WC predicts that orthorhombic Ba2CaF6 [Immm, orthorhombic] has a volume per atom of 17.4 Å³ per atom.

HSE06 predicts that tetragonal Nb2Pt [I4/mcm, tetragonal] (at 6 GPa) has a volume per atom of 17.1 Å³ per atom.

PET-OMat-S (machine-learned potential) gives W2CoPt [Pmm2] a volume per atom of 14.5 Å³ per atom.

PET-MAD-S 1.6 (machine-learned potential) gives orthorhombic RuIn2 [Fddd, orthorhombic] (at 3 GPa) a volume per atom of 17.8 Å³ per atom.

GGA-PBEsol predicts that trigonal germanium(IV) sulfide [P3121, trigonal] has a volume per atom of 22.6 Å³ per atom. In experiments on GeS2 (I-42d), the volume is 22.88 Å³/atom (diffraction).

WC gives Cd5SSe3Te [R3m] a volume per atom of 28.8 Å³ per atom.

HSE06 gives Ga3AlAs3P [R3m] a volume per atom of 22.3 Å³ per atom.

SCAN+rVV10 predicts that trigonal SeP2O6F2 [P-3, trigonal] has a volume per atom of 12.7 Å³ per atom.

LDA predicts that orthorhombic titanium tritelluride [Cmcm, orthorhombic] has a volume per atom of 26.0 Å³ per atom.

revTPSS predicts that Li4RaSb2 [R-3m] (+1% biaxial strain in the (0001) plane) has a volume per atom of 26.0 Å³ per atom.

LDA gives orthorhombic ordered W0.5Mo0.5S0.5Se1.5 [Pmn21, orthorhombic] a volume per atom of 19.0 Å³ per atom.

vdW-DF2 predicts that GaSe [C2/m] has a volume per atom of 28.2 Å³ per atom. In the lab, GaSe (P63/mmc) shows a volume of 24.24 Å³/atom (diffraction).

GGA-PBEsol predicts that RbLiCd3O4 [Cm] (+0.5% uniaxial strain along [010]) has a volume per atom of 15.3 Å³ per atom.

WC gives Sr2HgO2Br2 [C2/m] a volume per atom of 22.8 Å³ per atom.

GGA-PBEsol gives rhombohedral LuTeF [R-3m, rhombohedral] a volume per atom of 22.5 Å³ per atom.

AM05 gives monoclinic ordered CaAuAs0.5P0.5 [Cm, monoclinic] a volume per atom of 21.4 Å³ per atom.

HISS predicts that tetragonal La2FeAlO6 [I4/m, tetragonal] (+3% biaxial strain in the (001) plane) (remark: not the ground state) has a volume per atom of 11.8 Å³ per atom.

r²SCAN+D3(BJ) gives trigonal NbWSSe3 [P3m1, trigonal] (at 8 GPa) a volume per atom of 18.4 Å³ per atom.

vdW-DF3-opt2 predicts that trigonal AlPbTe3 [P-31m, trigonal] has a volume per atom of 31.7 Å³ per atom.

rVV10 predicts that rhombohedral H6O2ICl [R3m, rhombohedral] has a volume per atom of 13.8 Å³ per atom.

GGA-PBEsol predicts that trigonal Ga4Al2PSb5 [P3m1, trigonal] has a volume per atom of 27.2 Å³ per atom.

optPBE-vdW predicts that orthorhombic BZO [Imma, orthorhombic] has a volume per atom of 15.2 Å³ per atom. In experiments on BaZrO3 (Pm-3m), the volume is 14.73 Å³/atom (diffraction).

rSCAN gives orthorhombic ZrTiSi [Ima2, orthorhombic] a volume per atom of 17.5 Å³ per atom.

GGA-PBEsol predicts that tetragonal Ti4RuPd [P4/mmm, tetragonal] (-3% biaxial strain in the (001) plane) has a volume per atom of 14.8 Å³ per atom.